DFT results

[r2SCAN+rVV10] Cs2Ag3Te2F [C2/m]: theoretical least direct gap = 0.77 eV
[PBEsol] NaBaAl4O6N [Pna21]: density = 3.87 g/cm³
[r²SCAN] MgNi4As2(211) surface [P42/mnm]: adsorption energy of H by r2SCAN = -0.67 eV, adsorption energy of CH3 by r2SCAN = 0.40 eV, adsorption energy of H less that of CH3 by r2SCAN = -1.07 eV
[HSE06+D3] KLiAu2O4 [Pmmm]: theoretical least direct gap = 3.52 eV, density = 7.21 g/cm³, energy above competing phases = 122 meV/atom
[r2SCAN+rVV10] K2NiF4-type barium orthoplumbate: energy of formation = -2.29 eV/atom
[r²SCAN] Sm3Y2Pd2Sb [Pna21]: volume = 27.2 Å³/atom
[r²SCAN] HfO2: polar orthorhombic HfO2 with 1 La and 1 Zr added, and 2 Hf and 1 O removed, in charge state −2, structure 9c6bd9: energy from the start = -0.50 eV
[HSE06] cryolite-type Na3ScCl6: net moment = 0.00 μB/atom
[r²SCAN] Gd3Y2Pt2Ge [I-42m]: density = 9.28 g/cm³, energy above competing phases = 46 meV/atom, cohesive energy = 5.39 eV/atom, states at Fermi level = 0.65 per eV per atom
[r2SCAN] SnSe grown at 200 °C (anion share 1) with Na at a doping level of 10^18.1 cm⁻³ (remark: in holes, at the solubility limit): log10 of the doping limit per cm³ = 19.57
[PBE] caesium platinide [P63/mmc]: theoretical least direct gap = 1.76 eV
[r²SCAN] CaLu2O4 [Cmcm]: net moment = 0.00 μB/atom
[DD-r2SCANH with spin-orbit coupling] cubic perovskite caesium magnesium chloride: theoretical band gap = 7.60 eV; vs measured: CsMgCl3 (P63/mmc): band gap = 8.5 eV
[HSE06] CsCe2N3 [P-3m1]: theoretical band gap = 2.16 eV
[r2SCAN+rVV10] strontium hexafluorophosphate [P-4m2]: theoretical least direct gap = 8.66 eV
[r²SCAN] HfNi2Si2 [I4/mmm], (112) surface, no spin: work function = 4.69 eV